NaMnSb (P4/nmm) | HSE06 | theoretical energy band gap: 1.31 eV
KBaCePaO6 (F-43m) | HSE06 | theoretical energy band gap: 4.12 eV
CsIO₃ (#160) | r2SCAN+rVV10 | theoretical energy band gap: 3.31 eV [lab value: band gap = 4.2 eV (powder)]
Na₂CdO₂ (#139) | HSE06 | theoretical energy band gap: 2.72 eV
double perovskite Sr₂AlSbO₆ | HSE06 | theoretical energy band gap: 4.13 eV
ZnSi3P4 (P2/m) | r2SCAN+rVV10 | theoretical energy band gap: 0.54 eV
La₂HgS₂Br₄ (#12) | DD-r2SCANH with spin-orbit coupling | theoretical energy band gap: 4.05 eV
Rb₂Li₂ZrTe₄ (#12) | HSE06 | theoretical energy band gap: 0.96 eV
PbSnBi2 (R-3m) | r2SCAN | theoretical energy band gap: 0.00 eV
ZnAl2S4 (R-3m) | r2SCAN+rVV10 | theoretical energy band gap: 1.85 eV [lab value: ZnAl2S4 (layered hexagonal): band gap = 4.36 eV]
Cd3PI2Br (Pm) | HSE06+D3 | theoretical energy band gap: 2.16 eV
Ho₅O₇Cl (#166) | HSE06 (remark: 4f levels left out) | theoretical energy band gap: 5.82 eV